Simulation summary

1. Al4CuNi2Pt (P4mm, tetragonal): r2SCAN meta-GGA density of states within about 0.2 eV of the Fermi level 0.311 states/eV per atom
2. AlGa3N2Sb2 (Pm, monoclinic): r2SCAN meta-GGA density of states within about 0.2 eV of the Fermi level 0.152 states/eV per atom
3. PdNb2Te6 (C2/m), -3% uniaxial strain along [010]: r²SCAN+rVV10 density of states within about 0.2 eV of the Fermi level 0.220 states/eV per atom, energy relative to the unstrained cell 6.486 meV/atom, uniaxial stress, positive in tension -2.652 GPa
4. B2 CoAl (Pm-3m): HSE06 hybrid DFT density of states within about 0.2 eV of the Fermi level 0.200 states/eV per atom, mean Fermi velocity 3.567 10⁵ m/s, shear modulus (Hill average) 151.6 GPa, Young's modulus (Hill average) 364.7 GPa, elastic constant C11 381.6 GPa, elastic constant C12 116.4 GPa; vs experiment: Young's modulus = 300 GPa (B2, 250 K)
5. Ni4ZrSb (F-43m, cubic), biaxially strained by +1.2% in the (001) plane: DFT (PBEsol) density of states within about 0.2 eV of the Fermi level 0.640 states/eV per atom, spin polarisation near the Fermi level -32.50 %, largest spin moment on one atom 0.255 μB, energy relative to the unstrained cell 2.115 meV/atom, mean in-plane stress, positive in tension 2.094 GPa
6. ZnAg2Si2 (C2/m, monoclinic): HSE06 hybrid DFT density of states within about 0.2 eV of the Fermi level 0.257 states/eV per atom
7. Fe2YLaCSi2 (Cm, monoclinic), uniaxial strain ∥ [010]: +2.4%: DFT (PBEsol) density of states within about 0.2 eV of the Fermi level 0.490 states/eV per atom, energy relative to the unstrained cell 5.550 meV/atom, uniaxial stress, positive in tension 4.605 GPa
8. L12 TiCo3 (Pm-3m): DFT-LDA density of states within about 0.2 eV of the Fermi level 1.369 states/eV per atom, mean Fermi velocity 2.413 10⁵ m/s, largest spin moment on one atom 0.000 μB
9. NbLi2F6 (P312, trigonal): DFT (PBEsol) density of states within about 0.2 eV of the Fermi level 1.554 states/eV per atom
10. La6FeCoSn2 (I4mm), -2% uniaxial strain along [100]: optB88-vdW density of states within about 0.2 eV of the Fermi level 0.672 states/eV per atom
11. SnCo2Ti (P4/mmm, tetragonal): r2SCAN meta-GGA density of states within about 0.2 eV of the Fermi level 0.199 states/eV per atom, mean Fermi velocity 5.509 10⁵ m/s, spin polarisation near the Fermi level 77.95 %, largest spin moment on one atom 1.292 μB; vs experiment: SnCo2Ti (Fm-3m): ordered moment = 1.03 μB (for Co, Moment per Co)
12. NbInS3 (P2_1/m, monoclinic), +1% (100) biaxial strain, out-of-plane dimension fixed: DFT-LDA density of states within about 0.2 eV of the Fermi level 0.214 states/eV per atom
13. Ru2AgCu5 (P3m1), +1.5% uniaxial strain along [0001]: r2SCAN meta-GGA density of states within about 0.2 eV of the Fermi level 0.740 states/eV per atom, energy relative to the unstrained cell 1.892 meV/atom, uniaxial stress, positive in tension 3.266 GPa
14. cadmium telluride (CdTe) (P6_3/mmc, hexagonal), P = 4 GPa: WC (remark: doubtful) density of states within about 0.2 eV of the Fermi level 0.347 states/eV per atom
15. TlMnF6 (R-3): r2SCAN meta-GGA density of states within about 0.2 eV of the Fermi level 0.197 states/eV per atom, spin polarisation near the Fermi level -1.58 %, shear modulus (Hill average) 14.00 GPa, Young's modulus (Hill average) 29.91 GPa, elastic constant C11 27.27 GPa, elastic constant C12 -9.49 GPa
16. RuPdP (F-43m): r2SCAN meta-GGA density of states within about 0.2 eV of the Fermi level 0.382 states/eV per atom, mean Fermi velocity 7.428 10⁵ m/s